Computed values

- AlB$_{3}$N$_{3}$P in Pmm2, #25, at 4.5 GPa: GFN1-xTB (tight binding) mean electron effective mass 0.52 electron masses
- Pt$_{6}$GeSi$_{2}$ in P$\bar{6}$2m, #189, -1% uniaxial strain along [11-20]: PET-OMat-S (machine-learned potential) volume 15.3 Å³ per atom
- YNbO$_{4}$ in Imm2, #44: GGA-PBEsol calculated band gap 3.80 eV [measured: YNbO4 (C2/c): band gap 4.1 eV (powder, absorption edge and luminescence excitation)]
- MnPbS$_{2}$ in C2/m, #12: GGA-PBEsol net magnetic moment 0.00 μB per atom
- hexagonal ZnS: HSE06@PBE calculated band gap 3.20 eV [measured: band gap 3.91 eV (2H, 2 K, gap at Gamma)]
- GeTiO$_{4}$ in F$\bar{4}$3m, #216: GGA-PBEsol density 2.224 g/cm³, mean distance to the nearest neighbour 1.761 Å, lattice constant a 8.198 Å, mean distance from the Ti site to its 4 nearest neighbours 1.796 Å
- Ti2NbMoS8 in C2/m: MACE-MPA-0 (machine-learned potential) (remark: without LO-TO splitting) highest zone-center phonon frequency 354 cm⁻¹
- ordered ZnS$_{0.5}$Se$_{0.5}$ in P$\bar{4}$m2, #115, +0.75% biaxial strain in the (001) plane: HSE06@PBE calculated smallest direct gap 2.670 eV
- Ta$_{6}$AlSi in Pm$\bar{3}$, #200: SevenNet-l3i5 (machine-learned potential) lowest optical phonon at the zone centre (negative if imaginary) 78.84 cm⁻¹
- CrFeP$_{2}$ in P$\bar{3}$m1, #164: optB88-vdW density of states within about 0.2 eV of the Fermi level 0.673 states/eV per atom, mean Fermi velocity 2.241 10⁵ m/s
- α-GdB$_{3}$O$_{6}$: PBE0 largest spin moment on one atom 6.848 μB
- Ti$_{3}$Pd$_{3}$GeSi$_{2}$ in P$\bar{6}$2m, #189, at 12 GPa: SevenNet-l3i5 (machine-learned potential) volume 14.4 Å³ per atom
- hcp La in P63/mmc: GGA-PBE (remark: doubtful) mean Fermi velocity 3.325 10⁵ m/s
- FeS in P63/mmc: GGA-PBE volume 12.3 Å³ per atom [measured: volume 14.47 Å³/atom (diffraction)]
- TiCoSi in Pnma, #62: GGA-PBE density of states within about 0.4 eV of the Fermi level 0.765 states/eV per atom
- ordered Al$_{1.5}$Ga$_{0.5}$O$_{3}$ in R$\bar{3}$, #148, R-3 order with 50% unlike pairs: GGA-PBE (remark: doubtful: it includes the strain energy of another functional's geometry) energy relative to the R3 order 3.404 meV/atom